At the HSE06 hybrid DFT level, Te3SeO8 (C2) (at 2 GPa) shows a V/N of 14.3 Å^3/atom. In the lab, Te3SeO8 (P-1) at ambient pressure shows a volume of 14.64 Å³/atom (diffraction).
According to HSE06 hybrid DFT, monoclinic GaIn3NAs3 (Cm) (remark: doubtful: the cell and its end members may not have kept one structure) has a mixing enthalpy with respect to Cm Ga4NAs3 and Cm In4NAs3 of 82.10 meV per atom.